DFT results

## MgCd2Zn2Se5 (R3m), (11-20) surface, 4.1 Å film
optPBE-vdW results
remark: doubtful: it includes the strain energy of another functional's geometry
surface energy: 0.37 J/m2

## TiV2Ru (F-43m), (110) surface, 10.6 Å film
DFT-HSE06 results
calculated band gap: 0.00 eV

## Cu2Sb-type MnAlGe (P4/nmm)
optPBE-vdW results
net magnetic moment: 0.57 μB/atom
experiment: saturation moment per atom = 0.567 μB (Cu2Sb type, spontaneous moment)

## Sc2Te3 (R-3c)
HISS results
hole mass (harmonic mean over directions): 0.197 m_e

## TaMoS4 (P-6m2), Cl substituting for S (next to 3 Mo), 1 in 16
PET-MAD-S 1.6 (machine-learned potential) results
remark: doubtful: it includes the strain energy of another functional's geometry
substitution energy: 0.49 eV

## galena (PbS) (Fm-3m), Sb substituting for S, 12.5% Sb
rVV10 results
remark: doubtful
net spin moment of the cell: 0.108 μB
largest spin moment on one atom: 0.029 μB

## rock-salt ScN (Fm-3m, no. 225), Ca_Sc defect, on 1 of 27 sublattice sites
r²SCAN+SOC results
substitution energy: 3.67 eV

## SrLi2AlSe4 (I222)
TASK results
density of states within about 0.4 eV of the Fermi level: 0.707 states/eV per atom

## TiMo5Al2 (P-4m2, no. 115), Ge_Al defect, on 1 of 8 sublattice sites
DFT-r2SCAN results
density of states within about 0.4 eV of the Fermi level: 0.548 states/eV per atom

## HfNbPtS6 (P3m1, no. 156), neutral Pt_S defect (site 6 of 6), 36-atom cell, μi = μi(pure element)
rMS-RPBEl results
remark: doubtful: it includes the strain energy of another functional's geometry
formation energy: 2.10 eV

## ordered AlP0.25As0.75 (Pm, no. 6), neutral Al_P defect, 32-site supercell
DD-RSH-CAM results
calculated widest gap near the Fermi level: 0.807 eV
net spin moment of the cell: 2 μB
largest spin moment on one atom: 0.213 μB

## double perovskite Sr2YTaO6, (010) facet, 11.7 Å thick
DFT-r2SCAN results
electron affinity: 1.80 eV

## Cs2MgSn (Cmcm, no. 63)
DFT-HSE06 results
volume: 48.4 Å³/atom

## Hf3N4 (R-3m, no. 166)
DFT-HSE06 results
volume: 12.0 Å³/atom
experiment: Hf3N4 (I-43d): volume = 10.75 Å³/atom (diffraction)

## Ga4Al2BP7 (R3m, no. 160), neutral V_Ga defect (site 3 of 4), 56-site supercell
DFT-HSE06 results
remark: doubtful: the moment doesn't fit the electron count, so bands are partly filled on this k-mesh
calculated widest gap near the Fermi level: 0.263 eV
calculated gap between filled and empty levels: 0.000 eV
net spin moment of the cell: 1.5 μB
largest spin moment on one atom: 0.391 μB

## ordered Ge0.25Si0.75 (I-42d, no. 122), (110) facet, slab thickness 7.8 Å, H-passivated
DFT-HSE06 results
ionization energy: 5.03 eV